Computed values

Crystal & Space group & System & Theory & Remark & Result & expt. \\
\hline
rutile hafnium(IV) oxide & - & - & SCAN & - & mean atomic volume 12.3 Å^3/atom & HfO2 (P21/c): volume 11.53 Å³/atom (diffraction) \\
Mn5O8V & C2/m & - & PBE+U & - & lattice parameter along the a axis 19.89 Å; b-axis lattice constant 6.277 Å; unit-cell edge length c 5.505 Å; β angle of the conventional unit cell 99.90 deg & - \\
hafnium(IV) silicate & Cmmm & - & DFT-PBE & - & lattice parameter along the a axis 6.377 Å; b-axis lattice constant 6.579 Å; unit-cell edge length c 2.980 Å; ρ 7.186 g/cm3; average nearest-neighbor distance 1.863 Å; distance from hafnium to the closest atom in its first coordination shell 2.052 Å & HfSiO4 (phase not stated): density 6.97 g/cm³ \\
tetragonal strontium zirconium trioxide & I4/mcm & -1% strain applied along the [110] axis & DFT-PBE & - & average lateral strain 0.189 % & - \\
Y2Fe2O3S3 & P-4m2 & - & DFT-PBEsol & - & N(E) within ~0.2 eV of E_F 0.644 states/eV per atom; spin polarisation in the vicinity of the Fermi level -60.29 %; largest on-site spin moment 1.741 Bohr magnetons & - \\
Heusler MnCo2Sb & Fm-3m & - & DFT-PBEsol & - & magnetic moment 1.48 Bohr magnetons per atom & - \\
chromous bromide & C2/m & - & DFT (LDA) & not the ground state & magnetic moment 1.33 Bohr magnetons per atom & - \\
AlCoMnSi & F-43m & +0.75% strain applied along the [111] axis & optB88-vdW & doubtful & N(E) within ~0.2 eV of E_F 0.686 states/eV per atom & - \\